Computed values

- brownmillerite-type Sr₂In₂O₅, -1.6% [100] uniaxial strain: SG4 calculated direct band gap 1.046 eV
- InAl₃P₃As (Amm2): DD-RSH-CAM calculated direct band gap 1.829 eV
- cubic diamond (C), (110) biaxial strain, ε = +3%: HSE06 calculated direct band gap 6.147 eV [experiment: unstrained C (diamond, Fd-3m): smallest direct gap = 7.4 eV (300 K)]
- SrCl₄ (P-1): DD-PBE0 calculated direct band gap 5.303 eV
- SrRh₂P₂ (P3₂21): HSE06 calculated direct band gap 0.616 eV
- CsInCl2 (C2/c), on the lattice of CsInBr2: PBEsol calculated direct band gap 2.727 eV
- FePS (P2₁/c): HSE06 calculated direct band gap 1.758 eV
- ZnPbHg₂SeTe₃ (Pmm2), in the ZnCdHg₂SeTe₃ lattice: HSE06 calculated direct band gap 1.348 eV
- Bi₂S₂Se (R-3m), +1.6% strain along the [1-100] axis, no transverse cell relaxation: HSE06+D3(BJ) calculated direct band gap 1.213 eV, total energy per atom referenced to zero strain 2.015 meV/atom, uniaxial stress (tension positive) 1.554 GPa
- MgCdSi₂P₄ (I-4), (001) biaxial strain, ε = +2.4%: LDA calculated direct band gap 1.099 eV
- delafossite AgInO₂, +2% [11-20] uniaxial strain: HSE06 calculated direct band gap 2.592 eV [experiment: unstrained AgInO2 (3-layer polytype, R-3m): smallest direct gap = 3.0 eV (powder, diffuse reflectance)]
- BaTa2As2O11 (R-3m), -1.2% biaxial strain in the (11-20) plane: CAM-B3LYP calculated direct band gap 7.606 eV